Simulation summary

With PBEsol, we obtain for NaLiTaNbO6 (R3) an incompressibility of 109 GPa.
Calculations on AlCZr$_2$ MAX phase (#194) with r2SCAN yield an average volume per atom of 17.4 Å^3/atom.
Calculations on the (111) surface of NdPt3 (Pm-3m) (4.7 Å film) with PBEsol yield a highest spin moment of any atom of 2.925 Bohr magnetons.
Calculations on the (11-20) face of AsGa$_2$N (#156) (5.4 Å thick film) with r2SCAN yield a VBM depth below vacuum of 5.28 eV.
With HSE06@PBE, we obtain for a 2D form of gallium(II) sulfide an E$_{vac}$ − E$_{CBM}$ of 3.50 eV.
Calculations on a sheet of 2H-WTe2 (P63/mmc) (1 layer) with HSE06@PBE yield a VBM depth below vacuum of 4.72 eV.
With PBE, we obtain for the (010) surface of NbMo (Cmmm) (4.6 Å film) a D(E) averaged from about 0.2 eV below to about 0.2 eV above E$_F$ of 1.187 states/eV per atom.
Calculations on a neutral N interstitial in Na5NiSO2 (P4/mmm) (36-atom cell) with r2SCAN+rVV10 (remark: doubtful) yield a D(E) averaged from about 0.4 eV below to about 0.4 eV above E$_F$ of 0.230 states/eV per atom and a spin polarisation near the Fermi level of -66.04 %.
With LDA, we obtain for Cd$_2$O$_8$SSe (#6) (remark: doubtful: it includes the strain energy of another functional's geometry) an E$_{mix}$ (ref. CdSO$_4$ and CdSeO$_4$, both Pmn21) of 2.274 meV atom⁻¹.
With PBE, we obtain for AsBaCo$_2$O$_8$P (#146) an average volume per atom of 13.1 Å^3/atom.
With SevenNet-l3i5 (machine-learned potential), we obtain for the (11-20) face of wurtzite Si$_{0.5}$Ge$_{0.5}$ (#186) (H-terminated 7.9 Å slab) an excess energy per unit surface area vs. the bulk and free H$_2$ molecules of 0.261 J/m².
With PBEsol, we obtain for anticotunnite sodium sulphide a calculated energy gap of 2.16 eV.
With rev-vdW-DF2, we obtain for GeSbScTe$_4$ (#160) an average volume per atom of 29.8 Å^3/atom.
With PBEsol, we obtain for the (10-10) face of hcp aluminum (9.8 Å thick film) a surface energy of 0.97 J/m². When Al (fcc, Fm-3m) is measured, the mean surface energy is 1.1 J/m².
With r2SCAN+rVV10, we obtain for the point defect Cd$_{\mathrm{Ga}}$ in ordered Sc$_{0.25}$In$_{0.5}$Ga$_{0.25}$N (#156) (1/4 substitution) a net magnetic moment of the simulation cell (spin only) of 0.999 Bohr magnetons and a highest spin moment of any atom of 0.191 Bohr magnetons.
With vdW-DF-cx, we obtain for the point defect Ti$_{\mathrm{Si}}$[0] (site 2 of 6) in ordered Hf$_{0.25}$Zr$_{0.25}$Ti$_{0.5}$Si$_2$ (#8) (24-atom host supercell) a D(E) averaged from about 0.4 eV below to about 0.4 eV above E$_F$ of 0.315 states/eV per atom.
Calculations on an atomically thin sheet of Bi1 Ir2 Nb1 S8 (Pmn2₁) (2L) with PBE+D3(BJ) (remark: doubtful) yield a VBM depth below vacuum of 5.59 eV.
Calculations on the (100) surface of TiSi (Cmmm) (3.6 Å film) with PBE yield a surface energy of 1.63 J/m².
With PBEsol, we obtain for the point defect O$_{\mathrm{i}}$[0] in ordered Ga$_{0.5}$Al$_{0.5}$P (#160) (+4.5% equibiaxial strain in (0001) ∥ cubic {111}, supercell size: 28 atoms, pure elemental reservoirs) an energy of formation of -2.40 eV.
With LDA, we obtain for the (11-20) face of EuGe2-type barium disilicide (10.1 Å thick film) a D(E) averaged from about 0.2 eV below to about 0.2 eV above E$_F$ of 0.301 states/eV per atom.
With PBE, we obtain for the point defect V$_{\mathrm{Al}}$[0] (site 4 of 4) in Al$_4$C$_5$HfZr (#160) (pure-element reservoirs, 33-atom supercell) an energy of formation of 5.52 eV.
With PBEsol, we obtain for a sheet of HfNI (under -2% of biaxial strain in its plane) an a-axis length of 3.598 Å and a z$_{max}$ − z$_{min}$ of the atomic positions of 6.952 Å.
Calculations on a 2D form of ordered GeS$_{0.5}$Se$_{0.5}$ (#26) (1 layer thick) with HSE06@PBE yield a calculated energy gap of 1.72 eV. Experimentally, bulk GeS0.5Se0.5 (alloy, Pnma) has a band gap of 1.28 eV (optical absorption).
Calculations on ordered Na$_{0.5}$Li$_{0.5}$Ga$_4$ (#12) with r2SCAN+D4 yield a D(E) averaged from about 0.4 eV below to about 0.4 eV above E$_F$ of 0.189 states/eV per atom.